compound, space group, case, measured, theory, remark, result
Hg3PbTe4, No. 215, -, -, GGA-PBEsol, -, ΔE_f -0.09 eV/atom
ScRbTe2, No. 166, +0.5% uniaxial strain along [1-100], -, r²SCAN, -, volume 34.4 Å³ per atom
tetragonal barium tungstate, -, -, -, optPBE-vdW, -, volume 17.3 Å³ per atom
Al3GaAsSb3, No. 160, +3% uniaxial strain along [1-100], -, PBEsol0, -, computed band-gap energy 1.24 eV
Rb2InBi, Cmcm, -, -, r²SCAN, -, volume 42.0 Å³ per atom
Cs2SnP2, Ibam, -, -, r²SCAN, -, calculated density 3.927 g cm⁻³; ⟨d_NN⟩ 3.017 Å; cell parameter a 7.678 Å; cell parameter along the b axis 14.50 Å; lattice parameter c 6.782 Å; mean bond length between the Sn site and its 4 nearest neighbours 2.549 Å
LaGaSiN, P4/nmm, -, -, PET-OMat-S (machine-learned potential), -, volume 18.1 Å³ per atom
Zn2Cd3MgSe6, No. 1, -, -, r²SCAN, -, m_h* (harmonic average over directions) 0.304 mₑ; highest Γ-point phonon frequency of the simulation cell 281.2 cm-1; excess enthalpy over a mechanical mixture of Cc Mg2ZnSe3 and Cc Cd2ZnSe3 0.791 meV/atom
InCuNiNb, No. 216, on the lattice of HfNiCuIn, -, SCAN+rVV10, -, net spin moment 0.00 μ_B/atom
W2Nb2CN3, No. 156, -, -, GGA-PBEsol, -, lowest optical-branch frequency at the BZ center (negative for an imaginary mode) 106.5 cm-1; phonon-limited basal-plane resistivity at 300 K 10.59 micro-ohm cm; phonon contribution to the c-axis resistivity at 300 K 75.91 micro-ohm cm; e-ph coupling constant 0.370; electron MFP at 300 K 8.950 nm
Ba2GeI6, No. 166, -, -, PET-OMAD-S+D3(BJ) (machine-learned potential), -, arithmetic mean of the Voigt and Reuss shear moduli 6.73 GPa; modulus of elasticity (Hill average) 17.70 GPa; C11 25.66 GPa; C12 10.76 GPa; C13 12.10 GPa; C33 22.98 GPa
NiCoIr2, No. 12, -, -, SevenNet-l3i5 (machine-learned potential), without LO-TO splitting, top zone-centre optical mode 279 cm-1
D022 tantalum trialuminide, -, "-1.5% biaxial strain in the (100) plane, other dimensions held", -, r²SCAN, -, lowest optical-branch frequency at the BZ center (negative for an imaginary mode) 173.5 cm-1
Cs2Te5, No. 12, on the lattice of Rb2Te5, -, r²SCAN, -, computed band-gap energy 0.65 eV
boron arsenide, No. 166, on the lattice of BP, "unstrained BAs (cubic, F-43m): band gap 1.81 eV", r²SCAN, -, computed band-gap energy 0.56 eV
GaY4N5, No. 12, -, -, r²SCAN, -, ΔE_f -1.51 eV/atom
Co2W, No. 227, -, -, MS0, -, net spin moment 1.04 μ_B/atom
CdNaRbO2, No. 12, -, -, rev-vdW-DF2, -, computed E_g (direct) 1.127 eV
CuSe2, P63/mmc, -, CuSe2 (Pnnm): volume 20.40 Å³/atom (diffraction), PET-OMAD-S (machine-learned potential), -, volume 20.2 Å³ per atom
wurtzite SiGe, -, +1.2% biaxial strain in the (0001) plane, "Si0.5Ge0.5 (alloy, amorphous): optical gap 1.45 eV (film, hydrogenated a-Si,Ge:H, about 50 at.% Ge, glow discharge, Tauc plot)", mBJ, -, computed band-gap energy 0.95 eV
L12 TiCo3, Pm-3m, +0.75% biaxial strain in the (001) plane, -, GGA-PBEsol, without LO-TO splitting, top zone-centre optical mode 294 cm-1
B4As3P, Cm, -, -, GFN1-xTB (tight binding), -, computed band-gap energy 2.12 eV
Zn3Cd2S2Te3, No. 160, +1.6% biaxial strain in the (0001) plane, -, r²SCAN, -, lowest optical-branch frequency at the BZ center (negative for an imaginary mode) 25.67 cm-1
CuFeB2, No. 44, -, -, GGA-PBEsol, -, calculated density 6.587 g cm⁻³; ⟨d_NN⟩ 1.872 Å; cell parameter a 2.859 Å; cell parameter along the b axis 4.679 Å; lattice parameter c 5.314 Å; mean bond length between the Cu site and its 6 nearest neighbours 2.084 Å